Computed values

Q: What does PBE+D3(BJ) give for monoclinic MoW2S3Se3 (Cm, #8)?
A: The cell volume per atom is 19 Å³ per atom.

Q: What does SevenNet-0 (machine-learned potential) give for monoclinic V2CrTiO8 (C2/m, #12)?
A: The cell volume per atom is 12 Å³ per atom.

Q: What does r2SCAN give for monoclinic ordered In0.625Ga0.375Te (C2, #5)?
A: The cell volume per atom is 32 Å³ per atom.

Task: estimate the LDA+U result for Na2TiWO6 (R3) (remark: doubtful).
Answer: cell volume per atom 11 Å³ per atom

Q: What does PBEsol give for trigonal Ga3PAsSb (P3m1, #156)?
A: The cell volume per atom is 24 Å³ per atom.

Task: estimate the PET-OMat-S (machine-learned potential) result for monoclinic Al2In3As4Sb (Cm, #8).
Answer: cell volume per atom 28 Å³ per atom

Task: estimate the PBE result for BaAu2O4 (I41/a).
Answer: cell volume per atom 16 Å³ per atom
Measurements on BaAu2O4 (I41/a) find a volume of 15.14 Å³/atom (diffraction).

Task: estimate the PBE result for rhombohedral PdIr (R-3m, #166).
Answer: cell volume per atom 15 Å³ per atom

Q: What does PBE give for rhombohedral Y3Au3Se4S2 (R3, #146)?
A: The cell volume per atom is 27 Å³ per atom.

Q: What does PBEsol give for Al2B2P3Sb (P1)?
A: The cell volume per atom is 17 Å³ per atom.

Q: What does PBEsol give for tetragonal TiPbSr2O6 (I4/m, #87)?
A: The cell volume per atom is 13 Å³ per atom.

Task: estimate the LDA result for tetragonal ordered InTe0.5Se0.5 (P4/mmm, #123).
Answer: cell volume per atom 26 Å³ per atom